DFT results

2H-copper gallium oxide (P6_3/mmc) (+3% biaxial strain in the (0001) plane) was studied in r²SCAN+D3(BJ), where its energy relative to the unstrained cell equals 17.75 meV/atom and its mean in-plane stress, positive in tension equals 8.338 GPa.
In the lab, Mo0.5W0.5Se2 (monolayer, P63/mmc) shows an optical gap of 1.63 eV (monolayer, 12 K, photoluminescence). Within vdW-DF2, WMoSe4 (P-3m1) is found to have a calculated band gap of 0.72 eV.